{"compound": "H4FeNBr3", "space_group": "P6_3, No. 173", "method": "r2SCAN", "unit cell dimension a [angstrom]": 7.510, "c-axis length [angstrom]": 6.270, "theoretical density [g/cc]": 3.401, "mean nearest-neighbor separation [angstrom]": 1.672, "experiment": "a = 7.398, c = 6.331 Å (295 K, powder neutron diffraction)"}
{"compound": "Cr4Ba2As4N", "space_group": "Pmmm, No. 47", "system": "ferromagnetic configuration", "method": "r2SCAN", "unit cell dimension a [angstrom]": 3.989, "length of lattice vector b [angstrom]": 6.955, "c-axis length [angstrom]": 8.257, "theoretical density [g/cc]": 5.773, "mean nearest-neighbor separation [angstrom]": 2.471}
{"compound": "WTiZr2N4", "space_group": "C2/m, No. 12", "method": "r2SCAN", "unit cell dimension a [angstrom]": 10.21, "length of lattice vector b [angstrom]": 3.135, "c-axis length [angstrom]": 5.559, "theoretical density [g/cc]": 8.957, "mean nearest-neighbor separation [angstrom]": 2.165, "lattice parameter β (conventional cell) [°]": 101.5}
{"compound": "MgSr2H6", "space_group": "P-3m1, No. 164", "system": "under uniaxial strain of +1% in the [11-20] direction", "method": "HSE06", "unit cell dimension a [angstrom]": 5.476, "c-axis length [angstrom]": 4.179, "theoretical density [g/cc]": 3.129, "mean nearest-neighbor separation [angstrom]": 2.082, "shortest center-to-vertex distance in the H coordination polyhedron [angstrom]": 1.941, "distance from H to its farthest first-shell neighbor [angstrom]": 1.953, "experiment": "unstrained MgSr2H6 (P-3m1): a = 5.561, c = 4.171 Å (293 K, powder diffraction)"}